Relaxed structures from a DFT study of Ta on Ge's site in GeO2 (P42/mnm)

They can include metastable forms and reference structures, such as a clean host or a free molecule. Learned potentials proposed many of the starting structures, and made any amorphous part.

A periodic cell (Ge31O64Ta, charge +1), relaxed in r2SCAN with forces of up to 0.27 eV/Å left:
96
Lattice="0 8.8233 -5.7402 8.8233 0 -5.7402 -8.8233 0 -5.7402" pbc="T T T"
O 0.885 7.938 -15.711
O -1.347 7.479 -14.354
O 0.858 3.544 -12.917
O -0.857 5.271 -12.916
Ge -2.204 6.621 -12.91
Ge 2.214 6.609 -12.912
O -3.555 7.967 -12.915
O 0.865 7.958 -12.896
O 5.279 7.966 -12.917
O -1.342 3.05 -11.482
Ge 0.002 4.414 -11.482
O -3.065 5.759 -11.482
O 1.354 5.75 -11.482
O -5.777 7.484 -11.482
O -1.346 7.48 -11.482
O 3.073 7.47 -11.482
Ge 4.41 8.822 -11.482
Ge -2.204 6.621 -10.054
Ge 2.214 6.609 -10.052
O 0.865 7.958 -10.067
O -0.886 0.887 -9.973
Ge -2.241 2.242 -10.033
Ge 2.241 2.243 -10.029
O 0.857 3.544 -10.047
O -3.561 3.562 -10.049
O 5.266 3.557 -10.044
O -5.262 5.264 -10.05
O -0.857 5.271 -10.048
O 3.556 5.269 -10.044
Ge -6.582 6.582 -10.033
Ge 6.581 6.583 -10.028
O -3.555 7.967 -10.048
O 5.279 7.966 -10.047
O 1.346 1.347 -8.614
O -3.079 1.359 -8.605
O 5.744 1.359 -8.618
O -5.754 3.072 -8.629
O -1.359 3.08 -8.605
O 3.069 3.072 -8.594
O 7.464 3.079 -8.618
Ge -4.412 4.412 -8.608
Ge -0.001 4.413 -8.612
Ge 4.411 4.413 -8.616
O -7.465 5.745 -8.605
O 1.359 5.745 -8.618
O -3.071 5.754 -8.629
O 5.752 5.754 -8.595
O -5.745 7.466 -8.605
O -1.347 7.479 -8.61
O 3.078 7.466 -8.618
Ge -0.001 0.002 -8.542
O 0.885 7.938 -7.253
O -5.28 0.86 -7.177
O -0.867 0.868 -7.155
O 3.553 0.858 -7.176
Ge -6.582 2.243 -7.195
Ge -2.216 2.216 -7.172
Ge 2.202 2.204 -7.169
Ge 6.582 2.242 -7.19
O -3.558 3.557 -7.179
O 0.856 3.554 -7.175
O 5.262 3.562 -7.174
O -5.267 5.268 -7.179
O -0.858 5.282 -7.177
O 3.562 5.264 -7.174
Ge -2.242 6.583 -7.195
Ge 2.241 6.583 -7.19
Ge -4.411 0.004 -5.742
Ge 0 0 -5.742
O 1.345 1.345 -5.742
O 5.774 1.343 -5.742
O -7.431 1.393 -5.742
O -3.074 1.355 -5.742
O -5.744 3.082 -5.742
O -1.356 3.075 -5.742
O 3.064 3.066 -5.742
Ge -4.412 4.413 -5.742
Ge -0.003 4.412 -5.742
Ge 4.412 4.412 -5.741
O -3.081 5.744 -5.742
O 1.341 5.775 -5.742
O -1.393 7.432 -5.742
O -5.28 0.86 -4.306
O -0.867 0.868 -4.328
O 3.553 0.858 -4.308
Ge -2.215 2.216 -4.311
Ge 2.203 2.204 -4.314
O 0.856 3.554 -4.308
O -0.859 5.281 -4.307
Ge -4.412 0.001 -2.871
Ge -0.001 0.002 -2.941
Ge 4.411 0.001 -2.871
O 1.346 1.347 -2.869
Ge -0.001 4.413 -2.871
O -0.886 0.887 -1.511
Ta 0.002 -0.001 -0.001

A periodic cell (Ge31O64Ta, charge -1), relaxed in r2SCAN with forces of up to 0.22 eV/Å left:
96
Lattice="0 8.8233 -5.7402 8.8233 0 -5.7402 -8.8233 0 -5.7402" pbc="T T T"
O 0.884 7.932 -15.681
O -1.356 7.479 -14.345
O 3.083 7.466 -14.33
O 0.852 3.538 -12.916
O -0.869 5.273 -12.912
Ge -2.211 6.622 -12.909
Ge 2.204 6.612 -12.908
O -3.561 7.962 -12.911
O 0.858 7.957 -12.896
O 5.278 7.964 -12.915
O 1.388 1.395 -11.48
O -1.349 3.059 -11.48
O 3.074 3.085 -11.479
Ge -0.009 4.408 -11.48
Ge 4.403 4.412 -11.48
O 1.342 5.748 -11.48
O 5.731 5.741 -11.48
O -3.074 5.756 -11.48
O 7.421 7.428 -11.48
O -5.778 7.487 -11.48
O -1.351 7.483 -11.48
O 3.068 7.476 -11.48
Ta 8.815 8.822 -11.482
Ge -2.211 6.621 -10.051
Ge 2.204 6.612 -10.051
O 0.859 7.957 -10.065
Ge -2.236 2.231 -10.027
Ge 2.227 2.236 -10.027
O 0.851 3.537 -10.044
O -3.564 3.556 -10.044
O 5.26 3.555 -10.045
O -5.275 5.269 -10.045
O -0.869 5.273 -10.047
O 3.547 5.271 -10.046
Ge -6.601 6.595 -10.027
Ge 6.579 6.588 -10.027
O -3.562 7.962 -10.049
O 5.278 7.964 -10.045
O -0.897 0.895 -9.946
Ge -0.009 0.003 -8.553
Ge 4.405 0.001 -8.61
O 1.34 1.348 -8.604
O -3.098 1.359 -8.591
O 5.726 1.359 -8.629
O -5.759 3.075 -8.623
O -1.367 3.094 -8.591
O 3.064 3.076 -8.596
O 7.457 3.092 -8.628
Ge -4.42 4.413 -8.606
Ge -0.008 4.413 -8.609
Ge 4.403 4.414 -8.613
Ge 8.816 4.413 -8.61
O -7.472 5.732 -8.591
O 1.351 5.732 -8.628
O -3.082 5.751 -8.623
O 5.741 5.752 -8.596
O -1.356 7.479 -8.616
O 3.083 7.466 -8.629
O 0.883 7.933 -7.274
O -5.293 0.863 -7.176
O -0.874 0.869 -7.155
O 3.545 0.864 -7.172
Ge -6.596 2.237 -7.192
Ge -2.221 2.214 -7.169
Ge 2.195 2.205 -7.168
Ge 6.585 2.231 -7.192
O -3.564 3.554 -7.174
O 0.854 3.554 -7.171
O 5.259 3.557 -7.176
O -5.277 5.27 -7.173
O -0.869 5.287 -7.176
O 3.547 5.27 -7.174
Ge -2.244 6.589 -7.192
Ge 2.221 6.596 -7.193
Ge -4.426 0.002 -5.74
Ge -0.008 0.002 -5.74
Ge 4.409 0.002 -5.74
O 1.335 1.343 -5.74
O 5.761 1.341 -5.74
O -3.084 1.35 -5.74
O -1.359 3.078 -5.74
O 3.061 3.068 -5.74
Ge -0.009 4.42 -5.74
Ge 4.405 4.413 -5.739
O 1.33 5.771 -5.74
O -5.293 0.863 -4.303
O -0.874 0.869 -4.324
O 3.545 0.863 -4.307
Ge -2.221 2.214 -4.311
Ge 2.195 2.205 -4.311
O 0.854 3.554 -4.308
O -0.87 5.287 -4.302
Ge -0.007 0.001 -2.925
Ge 4.405 0.001 -2.869
O 1.339 1.349 -2.876
O -0.9 0.895 -1.534

A periodic cell (Ge31O64Ta, atomic moments summing to 0.8 μB), relaxed in r2SCAN:
96
Lattice="0 8.8233 -5.7402 8.8233 0 -5.7402 -8.8233 0 -5.7402" pbc="T T T"
O 0.884 7.939 -15.663
O -1.36 7.465 -14.343
O 0.856 3.543 -12.918
O -0.861 5.265 -12.913
Ge -2.207 6.618 -12.91
Ge 2.213 6.611 -12.912
O -3.56 7.964 -12.912
O 0.865 7.959 -12.886
O 5.28 7.968 -12.918
O -1.337 3.044 -11.482
Ge 0 4.405 -11.482
O 1.355 5.747 -11.482
O -3.067 5.757 -11.482
O -5.781 7.488 -11.482
O -1.35 7.475 -11.482
O 3.077 7.47 -11.482
O -3.554 3.555 -10.051
O -5.27 5.271 -10.051
O -0.861 5.265 -10.051
Ge -2.207 6.618 -10.053
Ge 2.213 6.611 -10.052
O -3.56 7.964 -10.051
O 0.865 7.959 -10.077
Ge -2.215 2.216 -10.029
Ge 2.236 2.237 -10.033
O 0.856 3.543 -10.045
O 5.266 3.557 -10.045
O 3.556 5.269 -10.045
Ge -6.609 6.61 -10.028
Ge 6.586 6.588 -10.032
O 5.28 7.968 -10.045
O -0.886 0.886 -9.923
O -3.091 1.363 -8.595
O 1.359 1.36 -8.603
O 5.732 1.363 -8.629
O -5.75 3.075 -8.625
O -1.364 3.092 -8.595
O 3.073 3.075 -8.598
O 7.46 3.092 -8.629
Ge -4.412 4.413 -8.612
Ge 0 4.413 -8.612
Ge 4.411 4.413 -8.611
O -7.461 5.734 -8.595
O 1.362 5.733 -8.629
O -3.074 5.75 -8.625
O 5.749 5.75 -8.598
O -5.733 7.462 -8.595
O -1.36 7.465 -8.621
O 3.09 7.462 -8.629
Ge -0.001 0.001 -8.549
O 0.884 7.939 -7.3
O -5.281 0.858 -7.178
O 3.559 0.862 -7.173
Ge -6.587 2.238 -7.191
Ge -2.214 2.215 -7.171
Ge 2.206 2.208 -7.17
Ge 6.608 2.216 -7.195
O -3.557 3.557 -7.179
O 0.86 3.56 -7.172
O 5.269 3.555 -7.172
O -5.268 5.268 -7.179
O -0.857 5.282 -7.178
O 3.553 5.271 -7.172
Ge -2.237 6.588 -7.191
Ge 2.214 6.61 -7.195
O -0.866 0.867 -7.146
Ge -4.419 0.001 -5.742
Ge -0.001 0.001 -5.741
Ge 4.418 0.001 -5.742
O 5.78 1.337 -5.742
O -7.424 1.4 -5.742
O -3.078 1.356 -5.742
O 1.349 1.351 -5.742
O -5.739 3.086 -5.741
O -1.356 3.079 -5.742
O 3.066 3.068 -5.742
Ge -4.412 4.413 -5.742
Ge -0.001 4.42 -5.742
Ge 4.411 4.413 -5.742
O -3.085 5.739 -5.742
O 1.336 5.781 -5.742
O -1.4 7.425 -5.742
O -5.282 0.858 -4.305
O -0.866 0.867 -4.337
O 3.559 0.862 -4.311
Ge -2.214 2.215 -4.312
Ge 2.206 2.207 -4.313
O 0.86 3.56 -4.311
O -0.857 5.282 -4.305
Ge -4.412 0.001 -2.872
Ge -0.001 0.001 -2.934
Ge 4.411 0.001 -2.871
O 1.359 1.36 -2.88
Ge -0.001 4.413 -2.872
O -0.886 0.887 -1.56
Ta -0.001 0.001 -0.002

A periodic cell (Ge77O156Ta, charge +1), relaxed in r2SCAN:
234
Lattice="0 13.235 2.8701 -13.235 0 2.8701 8.8233 4.4117 11.4803" pbc="T T T"
Ta 0.001 -0.001 0
O -5.266 0.861 1.434
Ge -2.246 2.247 1.448
O -0.861 5.266 1.434
O -0.884 0.885 1.503
O 1.346 1.347 2.864
O -11.843 1.391 2.869
O -7.476 1.351 2.868
O -3.077 1.358 2.874
O -10.149 3.086 2.87
O -5.759 3.067 2.868
O -1.358 3.077 2.874
Ge -8.809 4.426 2.87
Ge -4.421 4.421 2.872
Ge 0 4.416 2.873
O -7.472 5.763 2.87
O -3.066 5.759 2.868
O 1.348 5.76 2.87
O -5.763 7.473 2.87
O -1.35 7.477 2.868
Ge -4.426 8.809 2.87
Ge -0.003 8.818 2.87
O -3.086 10.149 2.871
O -1.392 11.844 2.871
O -9.688 0.861 4.303
Ge -10.989 2.247 4.323
Ge -6.616 2.208 4.304
Ge -2.216 2.215 4.312
Ge 2.204 2.203 4.313
O -12.375 3.547 4.305
O -7.962 3.557 4.307
O -3.558 3.558 4.3
O 0.857 3.551 4.304
O -9.677 5.273 4.308
O -5.272 5.273 4.304
O -0.857 5.273 4.305
Ge -11.026 6.617 4.307
Ge -6.615 6.615 4.307
Ge -2.207 6.617 4.304
Ge 2.208 6.616 4.306
O -7.958 7.958 4.303
O -3.557 7.962 4.307
O 0.861 7.97 4.303
O -9.667 9.667 4.312
O -5.272 9.678 4.309
O -0.86 9.689 4.304
Ge -6.617 11.025 4.307
Ge -2.247 10.99 4.324
O -3.548 12.375 4.305
O 0.883 12.352 4.375
O -5.758 3.064 5.738
O -1.349 3.067 5.741
O 3.065 3.063 5.742
Ge -8.812 4.422 5.743
Ge -4.411 4.412 5.733
Ge 0 4.413 5.741
O -7.473 5.762 5.742
O -3.063 5.759 5.737
O 1.347 5.761 5.739
O -10.168 7.477 5.742
O -5.762 7.473 5.742
O -1.349 7.48 5.736
O 3.065 7.478 5.74
Ge -8.804 8.804 5.742
Ge -4.421 8.812 5.744
Ge -0.001 8.819 5.742
O -11.896 10.189 5.74
O -7.477 10.168 5.742
O 1.357 10.159 5.744
O -10.189 11.897 5.74
O -5.76 11.887 5.74
O -1.347 11.89 5.735
Ge -8.816 13.239 5.74
Ge -4.416 13.235 5.743
O -10.162 3.073 5.756
O -3.073 10.162 5.757
Ge -0.001 13.237 5.812
Ge -6.618 2.205 7.171
Ge -2.206 2.206 7.175
O -7.962 3.556 7.176
O -3.552 3.552 7.165
O 0.86 3.555 7.175
O 5.274 3.556 7.177
O -9.679 5.272 7.176
O -5.269 5.27 7.165
O -0.857 5.272 7.175
O 3.552 5.269 7.174
Ge -6.613 6.613 7.178
Ge -2.204 6.618 7.17
Ge 2.205 6.617 7.175
O -7.958 7.958 7.18
O -3.555 7.962 7.176
O 0.856 7.963 7.176
O -9.668 9.668 7.171
O -5.272 9.679 7.176
O -0.856 9.686 7.173
O 3.554 9.681 7.171
Ge -10.989 10.989 7.189
Ge -6.616 11.027 7.177
Ge -2.203 11.033 7.184
Ge 2.211 11.023 7.18
O -7.97 12.374 7.173
O -3.551 12.379 7.175
O 0.861 12.373 7.203
O -5.273 14.092 7.176
O -0.864 14.1 7.202
O -5.757 3.065 8.604
O -1.345 3.063 8.609
O 3.067 3.063 8.614
Ge -8.823 4.411 8.61
Ge -4.409 4.41 8.585
Ge 0.002 4.412 8.609
Ge 4.408 4.411 8.609
O -7.476 5.76 8.611
O -3.064 5.757 8.604
O 1.349 5.759 8.611
O 5.748 5.768 8.606
O -5.759 7.477 8.61
O -1.35 7.476 8.608
O 3.066 7.477 8.61
Ge -8.815 8.815 8.615
Ge -4.411 8.824 8.61
Ge -0.001 8.823 8.61
Ge 4.403 8.832 8.606
O -7.477 10.17 8.611
O -3.062 10.171 8.612
O 1.347 10.17 8.61
O -10.16 11.879 8.614
O -5.761 11.888 8.609
O -1.348 11.89 8.617
O 3.064 11.888 8.61
Ge -8.819 13.236 8.612
Ge -4.413 13.235 8.612
Ge -0.002 13.237 8.636
Ge 4.412 13.236 8.61
O -7.479 14.584 8.607
O -3.067 14.585 8.611
O 1.345 14.582 8.616
O -3.548 3.548 10.019
O 0.862 3.555 10.045
O -5.273 5.274 10.018
O -0.861 5.268 10.046
O 3.559 5.273 10.047
Ge -6.623 6.625 10.041
Ge -2.209 6.614 10.037
Ge 2.204 6.62 10.044
Ge 6.578 6.657 10.032
O -7.966 7.966 10.049
O -3.556 7.961 10.047
O 0.86 7.968 10.044
O 5.256 7.979 10.049
O -5.268 9.684 10.045
O -0.856 9.685 10.044
O 3.546 9.689 10.041
Ge -6.617 11.03 10.045
Ge 2.202 11.034 10.043
O -7.963 12.379 10.046
O -3.555 12.375 10.046
O 5.267 12.375 10.044
O -9.686 14.091 10.043
O -5.272 14.093 10.046
O 3.55 14.091 10.044
Ge 2.206 15.442 10.049
Ge -2.207 11.029 10.05
O 0.857 12.377 10.056
O -0.86 14.095 10.056
Ge -4.412 4.411 11.409
Ge 0.004 4.412 11.477
Ge 4.405 4.409 11.481
O -3.064 5.757 11.486
O 1.348 5.76 11.48
O 5.777 5.751 11.48
O -5.768 7.487 11.477
O -1.339 7.485 11.463
O 3.065 7.479 11.478
O 7.484 7.459 11.48
Ge -4.411 8.828 11.479
Ge 0.01 8.835 11.477
Ge 4.393 8.843 11.478
O -7.477 10.17 11.48
O -3.063 10.167 11.484
O 1.35 10.174 11.479
O 5.757 10.17 11.479
O -5.759 11.886 11.482
O -1.348 11.889 11.483
O 3.061 11.885 11.479
Ge -4.412 13.234 11.48
Ge -0.001 13.236 11.487
Ge 4.4 13.225 11.477
O -7.476 14.585 11.479
O -3.063 14.581 11.479
O 1.347 14.583 11.483
O 5.751 14.574 11.464
O -5.295 5.295 12.846
O -0.864 5.272 12.915
Ge 2.206 6.622 12.913
Ge -2.165 6.658 12.897
O -3.551 7.958 12.917
O 0.861 7.969 12.912
O 5.256 7.98 12.909
O -5.272 9.677 12.917
O -0.855 9.685 12.913
O 3.547 9.689 12.917
Ge -6.62 11.031 12.914
Ge -2.205 11.03 12.917
Ge 2.203 11.032 12.914
Ge 6.614 11.03 12.913
O -3.555 12.374 12.915
O 0.861 12.374 12.916
O 5.266 12.374 12.912
O -5.268 14.097 12.917
O -0.854 14.089 12.921
O 3.55 14.09 12.913
O 7.963 14.1 12.916
Ge -6.615 15.444 12.907
Ge -2.197 15.432 12.909
Ge 2.205 15.439 12.916
Ge 6.577 15.401 12.898
O 5.276 16.786 12.917
Ge -4.411 13.231 14.348
Ge 0.009 13.226 14.349
O -3.053 14.57 14.346
O -1.335 16.289 14.346
Ge -4.409 8.83 14.351
O -3.061 10.17 14.353
O -5.759 11.887 14.351
O -1.346 11.888 14.353
O 1.347 14.58 14.353
O -5.758 16.3 14.356
O 3.064 16.296 14.353
O -3.528 16.762 15.716
O -3.551 12.382 15.787
Ge -2.165 15.4 15.772
O 0.854 16.786 15.787

A periodic cell (Ge31O64Ta, charge +1), relaxed in HSE06:
96
Lattice="0 8.8233 -5.7402 8.8233 0 -5.7402 -8.8233 0 -5.7402" pbc="T T T"
O 0.878 7.945 -15.717
O -1.352 7.474 -14.353
O 0.855 3.549 -12.916
O -0.852 5.265 -12.916
Ge -2.203 6.622 -12.91
Ge 2.215 6.609 -12.913
O -3.56 7.972 -12.915
O 0.859 7.965 -12.898
O 5.274 7.968 -12.916
O -1.346 3.046 -11.482
Ge 0.003 4.415 -11.482
O -3.06 5.764 -11.482
O 1.359 5.757 -11.482
O -5.781 7.479 -11.482
O -1.351 7.474 -11.482
O 3.066 7.465 -11.482
Ge 4.409 8.82 -11.482
Ge -2.203 6.622 -10.054
Ge 2.215 6.609 -10.05
O 0.859 7.965 -10.065
O -0.88 0.88 -9.978
Ge -2.243 2.244 -10.033
Ge 2.241 2.243 -10.029
O 0.855 3.549 -10.047
O -3.566 3.566 -10.049
O 5.262 3.562 -10.044
O -5.258 5.259 -10.049
O -0.852 5.266 -10.048
O 3.56 5.264 -10.044
Ge -6.58 6.581 -10.033
Ge 6.581 6.583 -10.029
O -3.56 7.972 -10.048
O 5.274 7.969 -10.047
O -3.074 1.364 -8.606
O 1.35 1.352 -8.613
O 5.749 1.364 -8.617
O -5.758 3.067 -8.627
O -1.364 3.075 -8.606
O 3.065 3.067 -8.597
O 7.459 3.075 -8.617
Ge -4.412 4.413 -8.606
Ge -0.001 4.413 -8.612
Ge 4.411 4.413 -8.617
O 1.363 5.75 -8.617
O -7.46 5.75 -8.606
O -3.066 5.758 -8.627
O 5.757 5.758 -8.597
O -5.75 7.461 -8.606
O -1.352 7.474 -8.611
O 3.073 7.461 -8.617
Ge -0.001 0.001 -8.544
O -5.276 0.857 -7.177
O -0.86 0.861 -7.158
O 3.559 0.853 -7.176
Ge -6.582 2.243 -7.195
Ge -2.216 2.216 -7.173
Ge 2.202 2.203 -7.17
Ge 6.58 2.244 -7.19
O -3.562 3.561 -7.179
O 0.851 3.56 -7.175
O 5.258 3.566 -7.174
O -5.263 5.264 -7.179
O -0.856 5.277 -7.176
O 3.565 5.259 -7.174
Ge -2.242 6.583 -7.195
Ge 2.243 6.581 -7.19
O 0.878 7.945 -7.247
Ge -4.41 0.005 -5.742
Ge -0.001 0.001 -5.742
O 5.779 1.347 -5.742
O -7.432 1.392 -5.742
O -3.068 1.36 -5.742
O 1.35 1.351 -5.742
O -5.747 3.078 -5.742
O -1.36 3.069 -5.742
O 3.06 3.062 -5.742
Ge -4.412 4.413 -5.742
Ge -0.005 4.411 -5.742
Ge 4.411 4.412 -5.742
O -3.077 5.747 -5.742
O 1.345 5.78 -5.742
O -1.392 7.433 -5.742
O -5.276 0.857 -4.307
O -0.86 0.861 -4.325
O 3.559 0.853 -4.308
Ge -2.216 2.216 -4.31
Ge 2.202 2.203 -4.314
O 0.851 3.56 -4.308
O -0.856 5.276 -4.307
Ge -4.412 0.001 -2.872
Ge -0.001 0.002 -2.939
Ge 4.411 0.001 -2.872
O 1.35 1.352 -2.87
Ge -0.001 4.413 -2.872
O -0.879 0.88 -1.506
Ta 0.001 0 -0.001

A periodic cell (Ge31O64Ta, charge -1), relaxed in HSE06:
96
Lattice="0 8.8233 -5.7402 8.8233 0 -5.7402 -8.8233 0 -5.7402" pbc="T T T"
O 0.878 7.938 -15.665
O 1.356 5.733 -14.321
O -1.368 7.466 -14.338
O 3.083 7.461 -14.321
O 0.848 3.544 -12.915
O -0.867 5.263 -12.911
Ge -2.212 6.621 -12.909
Ge 2.204 6.612 -12.907
O -3.57 7.965 -12.911
O 0.851 7.965 -12.89
O 5.272 7.968 -12.916
O 1.396 1.405 -11.479
O -1.35 3.05 -11.479
O 3.075 3.085 -11.48
Ge -0.011 4.403 -11.48
Ge 4.404 4.413 -11.48
O 5.732 5.741 -11.48
O -3.071 5.761 -11.48
O 1.346 5.753 -11.48
O 7.411 7.421 -11.48
O -5.783 7.484 -11.48
O -1.359 7.474 -11.48
O 3.063 7.471 -11.48
Ge -4.43 8.822 -11.48
Ge -2.212 6.62 -10.05
Ge 2.204 6.612 -10.053
O 0.851 7.965 -10.069
Ge -2.226 2.22 -10.022
Ge 2.227 2.236 -10.029
O 0.848 3.544 -10.044
O -3.566 3.558 -10.044
O 5.255 3.561 -10.046
O -5.274 5.268 -10.044
O -0.867 5.263 -10.049
O 3.552 5.265 -10.046
Ge -6.613 6.607 -10.023
Ge 6.58 6.59 -10.029
O -3.571 7.965 -10.049
O 5.273 7.968 -10.044
O -0.895 0.889 -9.924
Ge -0.008 0.001 -8.558
Ge 4.403 0.001 -8.61
O -3.1 1.365 -8.581
O 1.352 1.361 -8.597
O 5.724 1.364 -8.639
O -5.762 3.072 -8.621
O -1.372 3.094 -8.58
O 3.062 3.072 -8.599
O 7.452 3.093 -8.638
Ge -4.42 4.413 -8.607
Ge -0.008 4.413 -8.61
Ge 4.404 4.413 -8.613
Ge 8.815 4.413 -8.61
O 1.356 5.733 -8.639
O -3.078 5.754 -8.621
O 5.746 5.755 -8.599
O -1.368 7.465 -8.622
O 3.083 7.461 -8.639
O 0.879 7.937 -7.295
O -5.289 0.858 -7.175
O -0.867 0.861 -7.15
O 3.554 0.861 -7.17
Ge -6.597 2.236 -7.19
Ge -2.221 2.214 -7.167
Ge 2.196 2.206 -7.169
Ge 6.597 2.22 -7.197
O -3.568 3.561 -7.174
O 0.851 3.563 -7.171
O 5.258 3.559 -7.176
O -5.271 5.265 -7.174
O -0.864 5.283 -7.175
O 3.55 5.268 -7.176
Ge -2.243 6.59 -7.191
Ge 2.21 6.606 -7.197
Ge -0.008 0.001 -5.74
Ge 4.414 0.005 -5.74
Ta 8.815 0.001 -5.74
O 5.767 1.342 -5.739
O -3.079 1.355 -5.739
O 1.342 1.351 -5.74
O -1.362 3.073 -5.739
O 3.055 3.065 -5.74
Ge -0.005 4.423 -5.74
Ge 4.404 4.413 -5.74
O 1.333 5.776 -5.74
O -5.289 0.858 -4.304
O -0.867 0.861 -4.329
O 3.554 0.861 -4.309
Ge -2.221 2.214 -4.313
Ge 2.196 2.205 -4.31
O 0.851 3.563 -4.309
O -0.865 5.282 -4.304
Ge -0.008 0.001 -2.921
Ge 4.404 0.001 -2.869
O 1.352 1.361 -2.882
O -0.895 0.889 -1.554

A periodic cell (Ge31O64Ta, net moment 1 μB), relaxed in HSE06 with forces of up to 0.14 eV/Å left:
96
Lattice="0 8.8233 -5.7402 8.8233 0 -5.7402 -8.8233 0 -5.7402" pbc="T T T"
O 0.883 7.941 -15.651
O -1.367 7.458 -14.338
O 0.854 3.55 -12.919
O -0.856 5.259 -12.912
Ge -2.208 6.617 -12.91
Ge 2.214 6.609 -12.911
O -3.566 7.969 -12.912
O 0.86 7.964 -12.885
O 5.274 7.97 -12.919
O -1.34 3.038 -11.482
Ge 0 4.405 -11.482
O -3.064 5.761 -11.482
O 1.36 5.752 -11.481
O -5.787 7.485 -11.482
O -1.356 7.47 -11.482
O 3.072 7.464 -11.482
O -3.559 3.559 -10.051
O -5.266 5.267 -10.051
O -0.856 5.259 -10.051
Ge -2.208 6.617 -10.054
Ge 2.214 6.61 -10.052
O -3.566 7.969 -10.051
O 0.859 7.964 -10.079
Ge -2.214 2.215 -10.028
Ge 2.235 2.237 -10.032
O 0.854 3.549 -10.045
O 5.261 3.562 -10.045
O 3.561 5.263 -10.045
Ge -6.61 6.611 -10.028
Ge 6.587 6.589 -10.032
O 5.274 7.97 -10.045
O -0.884 0.885 -9.91
O -3.086 1.368 -8.594
O 1.366 1.367 -8.598
O 5.737 1.368 -8.629
O -5.754 3.071 -8.623
O -1.368 3.087 -8.594
O 3.069 3.071 -8.601
O 7.455 3.087 -8.629
Ge -4.412 4.413 -8.613
Ge -0.001 4.413 -8.612
Ge 4.411 4.413 -8.61
O -7.456 5.739 -8.594
O 1.367 5.738 -8.629
O -3.071 5.754 -8.623
O 5.753 5.754 -8.6
O -5.738 7.457 -8.594
O -1.367 7.458 -8.625
O 3.085 7.457 -8.629
Ge -0.001 0.001 -8.545
O 0.883 7.941 -7.313
O -5.275 0.856 -7.179
O 3.565 0.856 -7.172
Ge -6.588 2.237 -7.191
Ge -2.215 2.216 -7.171
Ge 2.207 2.208 -7.17
Ge 6.609 2.215 -7.195
O -3.562 3.562 -7.179
O 0.855 3.566 -7.172
O 5.265 3.559 -7.172
O -5.263 5.263 -7.179
O -0.855 5.276 -7.179
O 3.557 5.267 -7.172
Ge -2.236 6.589 -7.191
Ge 2.213 6.611 -7.195
O -0.861 0.862 -7.145
Ge -4.42 0.002 -5.742
Ge -0.001 0.001 -5.742
Ge 4.419 0 -5.741
O 5.786 1.34 -5.742
O -7.419 1.405 -5.742
O -3.073 1.361 -5.741
O 1.355 1.356 -5.742
O -5.742 3.083 -5.742
O -1.361 3.074 -5.742
O 3.062 3.064 -5.742
Ge -4.412 4.413 -5.742
Ge -0.001 4.42 -5.742
Ge 4.411 4.413 -5.742
O -3.082 5.742 -5.742
O 1.339 5.787 -5.742
O -1.405 7.42 -5.742
O -5.275 0.856 -4.305
O -0.861 0.861 -4.339
O 3.565 0.857 -4.311
Ge -2.215 2.216 -4.312
Ge 2.206 2.208 -4.313
O 0.855 3.566 -4.311
O -0.855 5.276 -4.305
Ge -4.412 0.001 -2.872
Ge -0.001 0.001 -2.938
Ge 4.411 0.001 -2.872
O 1.366 1.367 -2.885
Ge -0.001 4.413 -2.871
O -0.884 0.884 -1.573
Ta -0.001 0.001 -0.001

A periodic cell (Ge31O64Ta, charge +1), relaxed in DD-RSH-CAM:
96
Lattice="0 8.8233 -5.7402 8.8233 0 -5.7402 -8.8233 0 -5.7402" pbc="T T T"
O 0.875 7.948 -15.715
O -1.356 7.47 -14.351
O 0.854 3.554 -12.917
O -0.849 5.261 -12.915
Ge -2.204 6.622 -12.91
Ge 2.215 6.609 -12.913
O -3.564 7.976 -12.915
O 0.855 7.969 -12.898
O 5.27 7.97 -12.916
O -1.351 3.043 -11.482
Ge 0.004 4.415 -11.482
O -3.058 5.767 -11.482
O 1.362 5.761 -11.482
O -5.782 7.475 -11.482
O -1.355 7.471 -11.482
O 3.063 7.462 -11.482
Ge 4.409 8.82 -11.482
Ge -2.204 6.621 -10.054
Ge 2.215 6.609 -10.051
O 0.855 7.969 -10.065
O -0.876 0.877 -9.975
Ge -2.244 2.245 -10.033
Ge 2.241 2.242 -10.028
O -3.569 3.569 -10.049
O 0.853 3.553 -10.047
O 5.259 3.565 -10.044
O -5.256 5.257 -10.049
O -0.849 5.262 -10.048
O 3.563 5.261 -10.044
Ge -6.579 6.58 -10.033
Ge 6.581 6.583 -10.028
O -3.564 7.976 -10.048
O 5.27 7.97 -10.047
O -3.071 1.368 -8.606
O 1.354 1.356 -8.611
O 5.752 1.368 -8.617
O -5.761 3.064 -8.626
O -1.368 3.072 -8.606
O 3.062 3.064 -8.598
O 7.456 3.072 -8.617
Ge -4.412 4.413 -8.606
Ge -0.001 4.413 -8.612
Ge 4.411 4.413 -8.618
O -7.457 5.753 -8.606
O -3.063 5.761 -8.626
O 1.367 5.753 -8.617
O 5.76 5.761 -8.597
O -5.753 7.457 -8.606
O -1.356 7.47 -8.613
O 3.07 7.457 -8.617
Ge -0.001 0.001 -8.542
O 3.562 0.85 -7.175
O -5.271 0.855 -7.177
O -0.856 0.857 -7.158
Ge -6.583 2.242 -7.195
Ge -2.216 2.217 -7.173
Ge 2.202 2.204 -7.169
Ge 6.579 2.245 -7.191
O -3.565 3.565 -7.179
O 0.848 3.564 -7.175
O 5.255 3.569 -7.175
O -5.26 5.261 -7.179
O -0.854 5.272 -7.177
O 3.568 5.256 -7.175
Ge -2.242 6.583 -7.196
Ge 2.244 6.58 -7.191
O 0.875 7.948 -7.249
Ge -4.41 0.006 -5.742
Ge -0.001 0.001 -5.742
O -7.43 1.394 -5.742
O -3.064 1.363 -5.742
O 1.353 1.355 -5.742
O 5.78 1.351 -5.742
O -5.751 3.075 -5.742
O -1.363 3.065 -5.742
O 3.057 3.059 -5.742
Ge -4.412 4.413 -5.742
Ge -0.006 4.41 -5.742
Ge 4.411 4.412 -5.742
O -3.074 5.751 -5.742
O 1.35 5.782 -5.742
O -1.394 7.431 -5.742
O 3.562 0.85 -4.308
O -5.271 0.855 -4.307
O -0.856 0.857 -4.326
Ge -2.216 2.217 -4.31
Ge 2.202 2.204 -4.314
O 0.848 3.564 -4.308
O -0.855 5.272 -4.307
Ge -4.412 0.001 -2.872
Ge -0.001 0.002 -2.941
Ge 4.411 0.001 -2.872
O 1.354 1.356 -2.872
Ge -0.001 4.413 -2.872
O -0.876 0.877 -1.508
Ta 0.001 0 -0.001
